At the r2SCAN level, Ti2CuAl3 (Cmmm) shows a calculated bandgap of 0.00 eV.
According to PBEsol, Cs2Sn2Cl5I (Amm2) (-2% biaxial strain in the (001) plane) has a volume of 34.7 Å³ per atom.
At the r2SCAN level, bismuth oxysulphide (P-3m1, trigonal) (-2% (0001) biaxial strain) shows a volume of 18.1 Å³ per atom.
At the PBEsol0 level, SnC (P3m1) (+0.8% biaxial strain in the (0001) plane) shows a calculated minimum direct band gap of 2.165 eV.
According to MS0, 4H-carborundum (P6_3mc, hexagonal) has a volume of 10.4 Å³ per atom. As measured, SiC (R3m) has a volume of 10.33 Å³/atom (diffraction).
According to LDA, L21 Fe2MnGa (Fm-3m) (remark: not the ground state) has a D(E) averaged from about 0.2 eV below to about 0.2 eV above EF of 0.626 states/eV per atom, an average electron speed at the Fermi level of 1.470 10⁵ m/s, a spin polarization near the Fermi level of 80.32 % and a largest atomic spin magnetic moment of 2.495 Bohr magnetons.
According to r2SCAN+D3(BJ), At2I (C2) has an average electron effective mass of 0.80 m₀.
At the PBEsol level, γ-TaNO (-2.4% (001) biaxial strain) shows an ε(0) of 31.2.